Computed values

We ran DFT (LDA) on MnCu4Hg5 [P4/mmm] and found that its volume is 15 A^3/atom.
Experimentally, C (R-3m) at ambient pressure has a volume of 8.74 Å³/atom (diffraction). We ran vdW-DF3-opt1 on rhombohedral graphite (C) [R-3m] (at 8 GPa) and found that its volume is 8 A^3/atom.